DFT results

According to LDA, YMgPd2 [Fm-3m] (compare: mixture) has a volume in LDA of 17.86 Å³ per atom and a formation energy in LDA of -0.798 eV per atom.

According to LDA, SrNi5Sb3 [Cmcm] (compare: mixture) has a volume in LDA of 16.88 Å³ per atom and a formation energy in LDA of -0.399 eV per atom.

At the LDA level, YAuSn [P63mc] (compare: structure) shows a volume in LDA of 22.17 Å³ per atom and a formation energy in LDA of -0.928 eV per atom. Experiment gives YAuSn (P63mc) a volume of 22.87 Å³/atom (diffraction).

At the LDA level, NaLi(N3)2 [C2/m] (compare: mixture) shows a volume in LDA of 11.15 Å³ per atom and a formation energy in LDA of -0.354 eV per atom.

At the LDA level, Fe2TiO5 [Cmcm] (compare: mixture) shows a volume in LDA of 10.67 Å³ per atom, a formation energy in LDA of -2.091 eV per atom and a largest moment on an atom in LDA of 3.15 μB. Measurements on it find a volume of 11.32 Å³/atom (diffraction) and a formation enthalpy of -1753.5 kJ/mol, or -2.2717 eV/atom (pseudobrookite, 298 K).

According to LDA, Cd2Pt2O7 [Fd-3m] (compare: mixture) has a volume in LDA of 11.30 Å³ per atom and a formation energy in LDA of -1.035 eV per atom.

At the LDA level, Ra2AcAgCu2O7 [Pmmm] (compare: unasked) shows a volume in LDA of 14.31 Å³ per atom, a formation energy in LDA of -1.939 eV per atom and a largest moment on an atom in LDA of 0.00 μB.

At the LDA level, K2TiSiO5 [C2/m] (compare: mixture) shows a volume in LDA of 17.28 Å³ per atom and a formation energy in LDA of -2.852 eV per atom.

According to LDA, Sr(N3)2 [Fddd] (compare: mixture) has a volume in LDA of 13.79 Å³ per atom and a formation energy in LDA of -0.477 eV per atom. Measurements on it find a formation enthalpy of 7.193 kJ/mol (thermochemical measurement).

At the LDA level, (PH4)(HF2) [P-421m] (compare: mixture) shows a volume in LDA of 8.54 Å³ per atom and a formation energy in LDA of -0.973 eV per atom.

At the LDA level, Ir3Si [I4/mcm] (compare: mixture) shows a volume in LDA of 13.38 Å³ per atom and a formation energy in LDA of -0.404 eV per atom. When it is measured, the formation enthalpy is -36.7 kcal/mol (298 K).

At the LDA level, SrCd2Si2 [I4/mmm] (compare: mixture) shows a volume in LDA of 21.05 Å³ per atom and a formation energy in LDA of -0.277 eV per atom.

At the LDA level, LaRh3B2 [P6/mmm] (compare: mixture) shows a volume in LDA of 13.08 Å³ per atom and a formation energy in LDA of -0.694 eV per atom. Experimentally, it has a volume of 13.63 Å³/atom (diffraction).

According to LDA, Mg3CdS4 [Pmn21] (compare: mixture) has a volume in LDA of 22.34 Å³ per atom and a formation energy in LDA of -1.256 eV per atom.

At the LDA level, YAuSi [P63/mmc] (compare: elements) shows a volume in LDA of 19.41 Å³ per atom and a formation energy in LDA of -0.929 eV per atom. Measurements on YAuSi (P63mc) find a volume of 20.03 Å³/atom (diffraction).

According to LDA, Hf3Co4NiB2 [P4/mbm] (compare: elements) has a volume in LDA of 11.56 Å³ per atom, a formation energy in LDA of -0.609 eV per atom and a largest moment on an atom in LDA of 0.00 μB.

According to LDA, HfOsAs [P-62m] (compare: mixture) has a volume in LDA of 15.71 Å³ per atom and a formation energy in LDA of -0.609 eV per atom.

At the LDA level, Ru2As [Pnma] (compare: mixture) shows a volume in LDA of 13.43 Å³ per atom and a formation energy in LDA of -0.082 eV per atom.

At the LDA level, Cs2Ce(PO4)2 [P-3m1] (compare: mixture) shows a volume in LDA of 19.32 Å³ per atom and a formation energy in LDA of -2.859 eV per atom.

At the LDA level, LiTl2LuF6 [Fm-3m] (compare: mixture) shows a volume in LDA of 14.03 Å³ per atom and a formation energy in LDA of -3.040 eV per atom.

At the LDA level, Pb2LuNbO6 [R3] (compare: mixture) shows a volume in LDA of 13.67 Å³ per atom and a formation energy in LDA of -2.589 eV per atom.

According to LDA, Ba2NiTaO6 [R-3m] (compare: mixture) has a volume in LDA of 13.12 Å³ per atom, a formation energy in LDA of -2.763 eV per atom and a largest moment on an atom in LDA of 1.55 μB.

At the LDA level, Sr(OH)2·H2O [Pm] (compare: structure) shows a volume in LDA of 8.73 Å³ per atom and a formation energy in LDA of -1.795 eV per atom. In the lab, Sr(OH)2(H2O) (Pmc21) shows a formation enthalpy of -302.3 kcal/mol (298 K).

According to LDA, NaCaC9 [P-3m1] (compare: mixture) has a volume in LDA of 11.71 Å³ per atom and a formation energy in LDA of -0.079 eV per atom.

At the LDA level, CeOs3B2 [P6/mmm] (compare: mixture) shows a volume in LDA of 13.00 Å³ per atom and a formation energy in LDA of -0.339 eV per atom.

According to LDA, Na5ScO2F4 [P-3m1] (compare: mixture) has a volume in LDA of 11.23 Å³ per atom and a formation energy in LDA of -2.986 eV per atom.

According to LDA, filled skutterudite CeFe4P12 [Im-3] (compare: mixture) has a volume in LDA of 13.21 Å³ per atom and a formation energy in LDA of -0.814 eV per atom.

At the LDA level, LiPtAl2 [Fm-3m] (compare: mixture) shows a volume in LDA of 13.40 Å³ per atom and a formation energy in LDA of -0.877 eV per atom. In experiments on it, the volume is 13.44 Å³/atom (diffraction).

At the LDA level, CsCdAs [P63/mmc] (compare: structure) shows a volume in LDA of 32.44 Å³ per atom and a formation energy in LDA of -0.411 eV per atom.

At the LDA level, CsK2Sb [Fm-3m] (compare: elements) shows a volume in LDA of 36.19 Å³ per atom and a formation energy in LDA of -0.496 eV per atom.

At the LDA level, TlLuSe2 [R-3m] (compare: mixture) shows a volume in LDA of 25.73 Å³ per atom and a formation energy in LDA of -1.301 eV per atom.

At the LDA level, MgTa3H5 [Cm] (compare: mixture) shows a volume in LDA of 9.11 Å³ per atom and a formation energy in LDA of -0.316 eV per atom.